formula, space group, observed, theory, volume [Å³/atom]
VRh₃, P6₃/mmc, VRh3 (Pm-3m): volume = 13.66 Å³/atom (diffraction), PBEsol, 13
TiV₃Cr₈, P4̄m2, -, PBEsol, 12
Co₃RhSb₈, P1, -, r2SCAN, 21
Sr₅Sb₄O₁₅, P3̄m1, -, PBEsol, 13